We ran DFT (PBEsol) on Cr3MnSe4 [P2/m] (+2.4% uniaxial strain along [100]) and found that its unit-cell edge length a is 6.037 Å, its lattice constant b is 3.557 Å, its unit cell dimension c is 6.166 Å, its mass density is 6.606 g cm⁻³, its mean nearest-neighbour distance is 2.532 Å and its shortest Se–neighbor distance in the first coordination shell is 2.511 Å.
We ran DFT (PBE) on SrCaZr2O6 [Imm2] and found that its volume is 13.8 Å³ per atom.
We ran DFT (PBE) on Sc2YGa3N6 [Cm] and found that its mean distance between the yttrium site and the 5 closest atoms is 2.314 Å.
When NaHSeO4 [P2_1/c] is calculated with LAK, the calculated minimum direct band gap is 4.467 eV.
When CoNiSi4 [I4_1/amd] (-0.8% uniaxial strain along [110]) is calculated with DFT (PBE), the mean strain normal to the load axis is 0.238 %.
We ran DFT (PBEsol) on SrMnSi [P4/nmm] (on the lattice of CaMnSi) and found that its net magnetization is 0.56 μB per atom.
When a freestanding sheet of Bi2Te2Se (+0.8% biaxial strain in its plane) is calculated with DFT (PBEsol) (remark: without LO-TO splitting), the highest-frequency Γ mode without LO–TO splitting is 156 cm-1.
When HfZr2NbN4 [R3m] is calculated with MACE-MPA-0 (machine-learned potential), the c44 is 148.4 GPa, the ν_VRH is 0.312, the v_L (polycrystal) is 6.871 km s⁻¹, the speed of sound (shear waves, polycrystal) is 3.592 km s⁻¹ and the θ_D from the mean sound velocity is 525.6 K.
When Ca5As3H [P6_3/mcm] (+1% biaxial strain in the (0001) plane) is calculated with B3LYP, the calculated minimum direct band gap is 1.593 eV.
We ran DFT (PBEsol) on Cr4N [P-43m] and found that its volume is 11.0 Å³ per atom.
When KTlI2 [P-3m1] is calculated with DFT (PBEsol), the θ_D from the mean sound velocity is 103.0 K.
We ran MACE-MPA-0 (machine-learned potential) on FeRuNi2 [Fm-3m] (remark: not the ground state) and found that its volume is 12.4 Å³ per atom.
We ran PET-OMAD-S+D3(BJ) (machine-learned potential) on W4S7Se [Pm] and found that its volume is 16.8 Å³ per atom.
We ran DFT-LDA on Si5C4Ge [R3m] and found that its volume is 11.8 Å³ per atom.
We ran SevenNet-l3i5 (machine-learned potential) on K3S2O [P3] (-0.8% biaxial strain in the (0001) plane) and found that its volume is 26.8 Å³ per atom.
When Ni is calculated with DFT-LDA, the volume is 10.0 Å³ per atom. Measurements on it find a volume of 10.94 Å³/atom (293 K, diffraction).
When PdPtSTe [Pmm2] is calculated with SevenNet-0 (machine-learned potential), the ΔH_f is -0.34 eV/atom.
When Co3Au3Sn2 [R-3m] is calculated with DFT-LDA, the DOS near E_F (about ±0.2 eV) is 1.072 states/eV per atom, the spin polarisation of the electronic states near the Fermi level is -57.73 % and the highest spin moment of any atom is 1.588 μ_B.
We ran DFT (PBEsol) on SiCO4 [P21] and found that its low-frequency dielectric constant is 6.0.
We ran DFT-LDA on Mn3GaN [Pm-3m] (no spin) and found that its DOS near E_F (about ±0.4 eV) is 1.374 states/eV per atom.
We ran LAK on BaIn2SbP [P6_3mc] (remark: doubtful: it includes the strain energy of another functional's geometry) and found that its ΔH_f is -0.67 eV/atom.
When MnGa4 [Im-3m] is calculated with SCAN (remark: doubtful), the DOS near E_F (about ±0.4 eV) is 0.252 states/eV per atom.
When Ca3Zn6As3BiP2 [P31m] (+0.8% uniaxial strain along [11-20]) is calculated with HSEsol, the calculated band-gap energy is 0.98 eV.
We ran DFT (PBEsol) on InAl3O6 [R3] (-2% biaxial strain in the (0001) plane) and found that its strain energy is 12.66 meV per atom and its ⟨σ_∥⟩ (tension positive) is -10.63 GPa.
We ran DFT (r2SCAN) on Hf3CN2 [C2/m] and found that its mean distance between the hafnium site and the 6 closest atoms is 2.277 Å.
We ran DFT (PBE) on In3PAs2 [P3m1] (+3% biaxial strain in the (0001) plane) and found that its unit-cell edge length a is 4.440 Å, its unit cell dimension c is 10.39 Å, its mass density is 4.916 g cm⁻³, its mean nearest-neighbour distance is 2.644 Å, its shortest P–neighbor distance in the first coordination shell is 2.586 Å and its longest P bond length in the first coordination shell is 2.672 Å.
When Hf3Nb2Te10 [P-3m1] is calculated with DFT-LDA (remark: doubtful: the average over energy may be far from the value at the Fermi level itself, and can even change the other way), the DOS near E_F (about ±0.4 eV) is 0.468 states/eV per atom.
We ran DFT (PBE) on MnGeO4 [Cmmm] and found that its ΔH_f is -1.65 eV/atom.
We ran DFT (PBEsol) on trigonal K2GeF6 (+1.5% uniaxial strain along [0001], other dimensions held) and found that its frequency of the lowest Γ-point optical mode (negative values denote imaginary frequencies) is 70.89 cm-1, its ⟨ε_∞⟩ is 2.088, its directionally averaged long-wavelength refractive index is 1.445 and its Δn (n_e − n_o) is -0.014. Experiment gives unstrained K2GeF6 (P-3m1) a refractive index of 1.383 (single crystal, at 589 nm, in the basal plane).
We ran DFT (PBEsol) on FeCo6Pt [P4/mmm] (+0.75% biaxial strain in the (110) plane) and found that its net magnetization is 1.61 μB per atom.
We ran MACE-MPA-0+D3(BJ) (machine-learned potential) on PbZn2I6 [R3m] and found that its B_0 is 18 GPa.
We ran DFT (PBE) on FeCo3 [Pmm2] (-3% biaxial strain in the (010) plane) and found that its longest Fe bond length in the first coordination shell is 2.528 Å and its ε_⊥ (normal to the (010) plane) is 1.857 %.